[HSE06] ordered Sn0.5Si0.25Ge0.25(110) slab (Imm2, no. 44), 12.4 Å film, hydrogen-capped: ionization energy = 5.0 eV
[LDA] orthorhombic germanium selenide, atomically thin sheet, 4 layers: ionization energy = 4.5 eV; vs measured: GeSe (orthorhombic (GeS-type, Pnma)): ionisation energy = 5.47 eV (photoemission)
[PBEsol] Pt3S3TeSe2, atomically thin sheet (remark: doubtful): ionization energy = 5.2 eV
[PBE] indium phosphide, (110)-oriented film, about 8 Å thick, with Sb for the outermost P: ionization energy = 4.1 eV